Computed values

[MACE-MPA-0 (machine-learned potential)] MnRuP2 (Pmn2_1): average volume per atom = 12 Å3/atom
[PBEsol] Pt3NiSi4 (P21/m): average volume per atom = 14 Å3/atom
[PBEsol] Cu2SnS3 (Cc), (010) surface, 17.2 Å film: electron affinity = 4.9 eV
[HSE06] Zn5S4Te (I-4m2), (100) surface, 7.8 Å film: electron affinity = 3.2 eV
[PBE] NiCu2 (C2/m), (100) surface, 7.6 Å film: DOS near EF (about ±0.2 eV) = 1.038 states/eV per atom
[r²SCAN] InAl2N2P (P3m1): a = 3.482 Å, cell length c = 8.702 Å, D_calc = 4.139 g/cm³, average nearest-neighbor distance = 2.048 Å, minimum distance between any two atoms = 1.868 Å
[PBE] Ga4Al2N5P (P3m1), O substituting for N (site 5 of 5), 5% O: DOS near EF (about ±0.4 eV) = 0.081 states/eV per atom
[MACE-MPA-0+D3(BJ) (machine-learned potential)] H5P3O10 (P-1): average volume per atom = 10 Å3/atom
[ADP (force field)] bcc Nb, (110) face, 6.9 Å film: surface energy = 1.6 J/m² [expt.: Nb (Im-3m): mean surface energy = 2.1 J/m² (high temperature, near melting point)]
[PBE] 3C-AlN: average volume per atom = 11 Å3/atom [expt.: AlN (P63mc): volume = 10.43 Å³/atom (diffraction)]
[PBEsol] CaCd3Si (P4/nmm): formation energy = -0.2 eV per atom
[r²SCAN] LaAg2Mg (Fm-3m): DOS near EF (about ±0.4 eV) = 0.708 states/eV per atom
[LDA] AlIn3Sb4 (P-43m): average volume per atom = 32 Å3/atom
[SevenNet-0+D3(BJ) (machine-learned potential)] ZrS2, neutral vacancy on the Zr sublattice (VZr) in a sheet, 36-atom cell, S-rich: formation energy E_f = 2.0 eV
[r²SCAN] CuZnSTe (R3m), Sb dopant on a Zn site (SbZn), 25% Sb: a = 4.036 Å, cell length c = 19.87 Å, average of the 3 shortest interatomic distances from the doping site = 2.645 Å, lattice volume change on a per-atom basis = 5.791 %
[r²SCAN] LiSbO2 (P4mm), nanosheet, 1 layer (remark: doubtful): electron affinity = 3.0 eV
[PBE+D3(BJ)] 1T-PtSe2, neutral vacancy on the Pt sublattice (VPt), under +1.5% of biaxial strain in the (0001) plane, 27-atom cell: mean radial displacement of the defect's first coordination shell (positive outward) = 0.123 Å, largest displacement of a host atom = 0.303 Å
[SevenNet-0 (machine-learned potential)] NaLiSc2F8 (P2/m): isotropic shear modulus μ (Hill approximation) = 15.65 GPa, Hill-averaged Young's modulus = 43.15 GPa, largest normal-mode wavenumber at the simulation cell's Brillouin-zone center = 495.6 cm⁻¹, ν (Hill average) = 0.379, polycrystalline longitudinal sound velocity = 5.093 km s⁻¹, S-wave velocity of the polycrystalline material = 2.249 km s⁻¹
[PBE] BaSi2 (P6/mmm), (11-20) face, 6.1 Å film: work function φ = 2.8 eV
[GFN1-xTB (tight binding)] simple cubic Ge (Pm-3m), substitutional Bi (BiGe), 1 in 32: DOS near EF (about ±0.4 eV) = 0.493 states/eV per atom
[MACE-MPA-0 (machine-learned potential)] Zn2SSe (Pmc2_1): average volume per atom = 22 Å3/atom
[PBEsol] CaZn2Cu3 (Cmmm): average distance d_avg from Cu to the 6 nearest atoms = 2.511 Å
[PET-OMat-S (machine-learned potential)] WTa3O8 (Cmmm), (010) face, 10.6 Å film: surface energy = 1.2 J/m²
[PBEsol] rocksalt YAs (Fm-3m), Si dopant on an As site (SiAs), 1 in 16: DOS near EF (about ±0.4 eV) = 0.222 states/eV per atom